Computed values

* WTeO5 (space group P21): hybrid DFT (HSE06) theoretical smallest direct gap 3.59 eV
* AlSiCN (space group P3m1): hybrid DFT (HSE06) theoretical smallest direct gap 5.40 eV
* CaFeAgAs2 (space group P21/c): hybrid DFT (HSE06) theoretical smallest direct gap 0.91 eV, density 5.46 g/cm^3
* K3NaP2O6F2 (space group P-3m1): hybrid DFT (HSE06) theoretical smallest direct gap 6.37 eV, density 2.59 g/cm^3, energy relative to competing phases -2 meV atom⁻¹
* TiP2Se2S4 (space group Fdd2): hybrid DFT (HSE06) theoretical smallest direct gap 2.17 eV
* KBeH3 (space group Pm-3m): hybrid DFT (HSE06) theoretical smallest direct gap 4.42 eV
* RaBa3Nb2O9 (space group P63/m): hybrid DFT (HSE06) theoretical smallest direct gap 5.16 eV
* CuTlSi2As4 (space group I-4): hybrid DFT (HSE06) theoretical smallest direct gap 0.86 eV, density 5.72 g/cm^3
* KSO2Cl (space group P21): hybrid DFT (HSE06) theoretical smallest direct gap 4.52 eV
* CaAl2Se4 (space group Cccm): DFT (r2SCAN) theoretical smallest direct gap 3.67 eV
* α-LiGaO2: hybrid DFT (HSE06) theoretical smallest direct gap 6.15 eV, density 5.13 g/cm^3, energy relative to competing phases 62 meV atom⁻¹ [experimental value: LiGaO2 (orthorhombic, Pna21): band gap = 5.6 eV; LiGaO2 (orthorhombic, class 2mm, Pna21): density = 4.19 g/cm³]
* Na3VO4 (space group P21): hybrid DFT (HSE06) theoretical smallest direct gap 5.44 eV
* K2LuScS4 (space group P2/c): hybrid DFT (HSE06) theoretical smallest direct gap 3.04 eV, density 3.69 g/cm^3, energy relative to competing phases 4 meV atom⁻¹
* Ba2LuCuO4 (space group P4/mmm): hybrid DFT (HSE06) theoretical smallest direct gap 3.39 eV
* Cu2ZnSiSe4 (space group Pmn21): hybrid DFT (HSE06) theoretical smallest direct gap 1.68 eV [experimental value: smallest direct gap = 2.35 eV (wurtz-stannite, 300 K)]
* cubic Ba2YTaO6: hybrid DFT (HSE06) theoretical smallest direct gap 5.00 eV [experimental value: band gap = 4.6 eV (powder, diffuse reflectance)]
* Li5BiO5 (space group C2/m): hybrid DFT (HSE06) theoretical smallest direct gap 3.74 eV, density 4.69 g/cm^3
* BaPtH4 (space group Immm): hybrid DFT (HSE06) theoretical smallest direct gap 3.25 eV
* BiScO3 (space group R3m): hybrid DFT (HSE06) theoretical smallest direct gap 4.65 eV
* Tl3(HSeO3)(SeO4)·2H2O (space group P1): hybrid DFT (HSE06) theoretical smallest direct gap 4.65 eV, theoretical energy gap including spin-orbit interaction 4.28 eV
* Cs2S2O8 (space group C2/m): hybrid DFT (HSE06) theoretical smallest direct gap 6.39 eV
* alpha-LiMgN (space group F-43m): hybrid DFT (HSE06) theoretical smallest direct gap 3.59 eV [experimental value: LiMgN (alloy, Fm-3m): band gap = 3.2 eV (photoacoustic spectroscopy)]
* Pb2TiO4 (space group Imm2): r2SCAN+rVV10 theoretical smallest direct gap 2.15 eV
* Rb2LiAlF6 (space group P63mc): DFT (r2SCAN) theoretical smallest direct gap 8.46 eV